Calculated properties

2H-aluminum monophosphide(10-10), 6.7 Å thick film
functional: LDA
calculated band gap: 1.72 eV
experiment: bulk AlP (F-43m): band gap 2.45 eV (300 K, indirect absorption edge)

NaCl-type magnesium selenide
functional: PET-OMat-S (machine-learned potential)
volume: 20.9 Å³/atom

trigonal As<sub>2</sub>SrZn<sub>2</sub> (space group P-3m1, No. 164)
functional: GGA-PBE
calculated band gap: 0.26 eV

W2SeTe3 (space group Pm)
functional: optB88-vdW
density of states within about 0.4 eV of the Fermi level: 0.267 states/eV per atom

rhombohedral C<sub>4</sub>NbZr<sub>3</sub> (space group R-3m, No. 166), neutral Zr monovacancy (site 1 of 2), 32-atom supercell
functional: GGA-PBEsol
density of states within about 0.4 eV of the Fermi level: 0.286 states/eV per atom

SrCaF4 (space group P4/mmm), (101) surface, 9.7 Å film
functional: PET-MAD-S 1.6+D3(BJ) (machine-learned potential)
surface energy: 0.56 J/m2

orthorhombic NbSi<sub>4</sub>Ti<sub>3</sub> (space group Pmmm, No. 47)
functional: revPBE
density of states within about 0.4 eV of the Fermi level: 0.612 states/eV per atom

tetragonal LaO<sub>8</sub>P<sub>2</sub>Y (space group I-4m2, No. 119), neutral O monovacancy (site 1 of 2), 36 atoms per supercell, pure elements as reference
functional: r²SCAN
formation energy: 5.30 eV

24R-carborundum, Si-site Al (site 3 of 8), doped with 4.17% aluminum
functional: GGA-PBEsol
lattice constant a: 3.088 Å
lattice constant c: 60.59 Å
mean distance from the doped site to its 4 nearest neighbours: 1.984 Å
change in volume per atom: 0.682 %

Ga<sub>2</sub>O<sub>3</sub> (gallium sesquioxide), (100) slab, approximately 12 Å thick, with In on the outermost Ga sites
functional: HSE06
ionization energy: 7.78 eV

pyrite iridium ditelluride(001), 6.5 Å thick film
functional: vdW-DF-cx
remark: doubtful: it includes the strain energy of another functional's geometry
surface energy: 0.90 J/m2

rhombohedral InSb<sub>3</sub>Te<sub>6</sub> (space group R3m, No. 160)
functional: r2SCAN+D3(BJ)
density of states within about 0.4 eV of the Fermi level: 0.121 states/eV per atom

rhombohedral C<sub>3</sub>HfN<sub>6</sub>Sr (space group R3, No. 146), Sr-site Ca, substituted fraction x = 1/4
functional: MACE-MPA-0 (machine-learned potential)
substitution energy: -0.10 eV

In2Al5As7 (space group I-4m2), neutral As vacancy (site 2 of 4), 28-atom cell, from the pure elements
functional: GGA-PBEsol
formation energy: 2.78 eV

tetragonal Al<sub>3</sub>Ru<sub>2</sub> (space group I4/mmm, No. 139)
functional: GGA-PBEsol
remark: doubtful: it includes the strain energy of another functional's geometry
formation energy: -0.66 eV/atom

orthorhombic Cd<sub>2</sub>SSe<sub>3</sub>Zn<sub>2</sub> (space group Fmm2, No. 42)
functional: PBE0@PBE
calculated band gap: 2.37 eV

orthorhombic AlN<sub>3</sub>Sc<sub>2</sub>(001) (space group Immm, No. 71), 18.3 Å thick film
functional: GGA-PBEsol
ionization energy: 3.36 eV

orthorhombic SiO<sub>2</sub> (silicon(IV) oxide) (space group Pna2<sub>1</sub>, No. 33), (010)-oriented surface, 14.3 Å thick film
functional: PW91
ionization energy: 8.11 eV
experiment: SiO2 (amorphous): ionisation energy 9.4 eV

cubic IrO<sub>2</sub> (iridium(IV) oxide) (space group Pa-3, No. 205), (001)-oriented surface, 7.3 Å thick film
functional: revPBE
remark: doubtful: it includes the strain energy of another functional's geometry
surface energy: 1.47 J/m2

monoclinic HfPt<sub>2</sub>Se<sub>5</sub>Te (space group Cm, No. 8)
functional: PET-OMat-S (machine-learned potential)
remark: doubtful: it relaxed to a cell whose proportions differ from the given one's by over 8%
formation energy: -0.63 eV/atom

rock-salt lead monotelluride (space group Fm-3m, No. 225)
functional: r²SCAN
highest zone-centre vibration of the computed cell: 71.10 cm⁻¹

tetragonal Co<sub>2</sub>HfSi<sub>2</sub>(100) (space group I4/mmm, No. 139), 7.4 Å thick film
functional: GGA-PBE
density of states within about 0.2 eV of the Fermi level: 0.969 states/eV per atom

cubic Cd<sub>4</sub>SeTe<sub>3</sub> (space group Pm-3m, No. 221)
functional: GGA-PBEsol
remark: doubtful: the cell and its end members may not have kept one structure
energy of mixing from CdTe and CdSe in the Fm-3m structure: 24.25 meV/atom

LiAlO2 (space group P41212), (001) surface, 9.4 Å film
functional: WC
electron affinity: 2.55 eV